Simulation summary

r²SCAN+rVV10 gives trigonal CaCd2Sb2 (P-3m1, trigonal) a density of 5.94 g/cm³, an energy above competing phases of -56 meV/atom and a cohesive energy of 2.67 eV/atom. r2SCAN gives stannite-type Cu2SiTe4Zn (temperature: 300) a lattice thermal conductivity along c at 300 K by the Boltzmann equation in r2SCAN of 7.34 W/(m K). r2SCAN predicts that tetragonal Al3Sc (I4/mmm, tetragonal) has a phonon-limited resistivity at 300 K along the best direction in r2SCAN, with any correction for spin-orbit coupling of 12.44 μΩ cm. strained cells' stresses (r²SCAN) predicts that MgZnAsI (P-3m1) (temperature: 900, bands: hse06, carriers: holes, doping: 19) has a longitudinal modulus, as AMSET was given it of 41 GPa. HSE06 gives Hf2TiNb3O9N3 (P21) a calculated least direct gap of 3.48 eV, a calculated band gap with spin-orbit coupling of 3.47 eV, a density of 7.03 g/cm³ and an energy above competing phases of 78 meV/atom. r2SCAN predicts that rhombohedral KMo2N12NbSi6 (R32, rhombohedral) has a volume of 12.0 Å³/atom. r²SCAN+rVV10 predicts that orthorhombic As2CsInSb2 (C2221, orthorhombic) has a density of 4.97 g/cm³, an energy above competing phases of 20 meV/atom and a cohesive energy of 2.87 eV/atom. r2SCAN gives monoclinic IrNi4Ta2 (C2/m, monoclinic) a calculated band gap of 0.00 eV. AMSET without the carriers' screening of phonons (r²SCAN's bands fitted to HSE06's, with spin-orbit coupling) predicts that cubic Au3TaTe4 (P-43m, cubic) (temperature: 300, bands: hse06, carriers: holes, doping: 19) has a Seebeck coefficient with 10¹⁹ holes per cm³ at 300 K by AMSET of 226 μV/K, a peak power factor with holes at 300 K by AMSET of 15.7 μW/(cm K²), a peak power factor with holes at 300 K by AMSET along the best axis of 15.7 μW/(cm K²), a ratio of the best axis's peak power factor with holes at 300 K by AMSET to the worst axis's at that doping of 1.0 and a peak figure of merit with holes at 300 K for an assumed lattice of 0.37. r2SCAN predicts that tetragonal FeMoO6Sr2 (I4/m, tetragonal) has a least plasma energy over polarisations of 2.84 eV, a ratio of the second-greatest to the greatest of the three principal plasma energies of 0.98, a share of sunlight that a flat surface absorbs of 73 %, a transmittance of daylight through a film 10 nm thick of 90 %, a plasmonic quality −ε1/ε2 at 633 nm of 0.00 and a reflectance at 633 nm of 10 %. r2SCAN predicts that SnGeTe2 (R3m) has a net moment of 0.00 μB/atom. r2SCAN gives BeTiN2 (P3m1) a net moment of 0.00 μB/atom. r2SCAN gives monoclinic B5Be6CsNa2O15 (C2, monoclinic) a largest coupling of a longitudinal thickness vibration of 0.1 %, a largest longitudinal piezoelectric stress coefficient of 0.09 C/m², a hydrostatic piezoelectric coefficient of 0.3 pC/N and a least principal strain coefficient in a field along the polar axis of 0.0 pC/N. r2SCAN gives tetragonal Au4TiZr2 (I4mm, tetragonal) a volume of 18.6 Å³/atom. Eliashberg theory (on r²SCAN's linear response, with PBEsol's spin-orbit correction) gives InSnTe2 (P4/mmm) (spin-orbit: if heavy) a superconducting temperature by isotropic Eliashberg theory of 4.4 K, a superconducting temperature by anisotropic Eliashberg theory in r2SCAN, with any correction for spin-orbit coupling of 4.6 K, an electron-phonon coupling λ of 0.89, a logarithmic mean energy of the phonons that couple in r2SCAN, with any correction for spin-orbit coupling of 8.0 meV, a Sommerfeld coefficient γ in r2SCAN, with any correction for spin-orbit coupling of 7.55 mJ/(mol K²) and a London penetration depth without defects in r2SCAN, with any correction for spin-orbit coupling of 68 nm. When Sn0.5In0.5Te (alloy, Fm-3m) is measured, the electron–phonon coupling constant is 0.7542 (doped, by McMillan's formula, McMillan formula from Tc and calorimetric Debye temperature). HSE06 gives hexagonal ordered Mg0.25Zn0.75O (P63mc, hexagonal) a calculated band gap of 3.20 eV. Experiment gives Mg0.25Zn0.75O (alloy, wurtzite, P63mc) a band gap of 3.8 eV (film, 300 K, optical absorption). r2SCAN predicts that tetragonal Ag3Mn (I4/mmm, tetragonal) has a shear modulus of 39 GPa and a Young's modulus of 104 GPa. HSEsol predicts that orthorhombic Cd2SSe2Zn (Cmc21, orthorhombic) has a net moment of 0.00 μB/atom. r2SCAN gives tetragonal Be6Cu7(001) (I4/mmm, tetragonal) a work function of 4.52 eV. r2SCAN predicts that tetragonal RuTa3(103) (P4/mmm, tetragonal) has a work function of 4.25 eV. Boltzmann equation in the hybrid HSE06 gives orthorhombic Ni2O7ScY (Imma, orthorhombic) (temperature: 300) a mean lattice thermal conductivity at 300 K by the Boltzmann equation in HSE06 of 3.14 W/(m K), a lattice thermal conductivity in its worst direction at 300 K by the Boltzmann equation in HSE06 of 2.63 W/(m K), a ratio of the best direction's lattice thermal conductivity to the worst's at 300 K by the Boltzmann equation in HSE06 of 1.34, a mean width of the phonons, as a share of their frequency, at 300 K by the Boltzmann equation in HSE06 of 5.42 % and a share of the lattice thermal conductivity that is tunnelling between modes at 300 K by the Boltzmann equation in HSE06 of 22.90 %. r2SCAN predicts that AlB2-type B2Lu(11-22) has a surface energy of 2.45 J/m2. r2SCAN predicts that WO3 (R3c) has a static permittivity of 37.6. In experiments on WO3 (P21/c), the static permittivity is 300. r2SCAN predicts that orthorhombic Ag3Li4Se(170) (Cmcm, orthorhombic) has a surface energy of 0.62 J/m2. r²SCAN+rVV10, at 300 K with vibrations gives monoclinic Bi5Tl7 (Cm, monoclinic) a volume at 300 K with vibrations by r2SCAN of 31.78 Å³ per atom. r2SCAN predicts that monoclinic GeNa2Sn4Zn(11-2) (Cc, monoclinic) (remark: may be polar) has a surface energy of 0.57 J/m2. Boltzmann equation in r²SCAN gives rhombohedral ordered Ta0.5Nb1.5O3 (R-3, rhombohedral) (temperature: 300, grain: 50) a mean lattice thermal conductivity at 300 K by the Boltzmann equation in r2SCAN of 14.85 W/(m K), a lattice thermal conductivity in its worst direction at 300 K by the Boltzmann equation in r2SCAN of 14.69 W/(m K), a ratio of the best direction's lattice thermal conductivity to the worst's at 300 K by the Boltzmann equation in r2SCAN of 1.03, a mean width of the phonons, as a share of their frequency, at 300 K by the Boltzmann equation in r2SCAN of 0.75 %, a share of the lattice thermal conductivity that is tunnelling between modes at 300 K by the Boltzmann equation in r2SCAN of 1.40 % and a mean lattice thermal conductivity in r2SCAN at 300 K in grains of 50 nm of 4.7 W/(m K). r²SCAN with the coupling to phonons predicts that orthorhombic GeMgPt (Pnma, orthorhombic) has a Sommerfeld coefficient γ in r2SCAN of 3.02 mJ/(mol K²). DD-RSH-CAM with spin-orbit coupling gives In4Ge4Si4AsP3 (Cm) a calculated band gap of 1.15 eV. r2SCAN predicts that CaRuO4 (Pbcn) has a density of 4.32 g/cm³, an energy above competing phases of 3 meV/atom and a cohesive energy of 5.11 eV/atom. AMSET without the carriers' screening of phonons (r²SCAN's bands fitted to HSE06's, with spin-orbit coupling) predicts that rhombohedral Cs2NaPt3RhTe6 (R-3m, rhombohedral) (temperature: 300, bands: hse06, carriers: holes, doping: 19) has a Seebeck coefficient with 10¹⁹ holes per cm³ at 300 K by AMSET of 353 μV/K, a peak power factor with holes at 300 K by AMSET of 11.3 μW/(cm K²), a peak power factor with holes at 300 K by AMSET along the best axis of 13.8 μW/(cm K²), a ratio of the best axis's peak power factor with holes at 300 K by AMSET to the worst axis's at that doping of 2.2 and a peak figure of merit with holes at 300 K for an assumed lattice of 0.29. HSE06+D3 gives monoclinic F2OS (P21, monoclinic) a volume of 16.9 Å³/atom.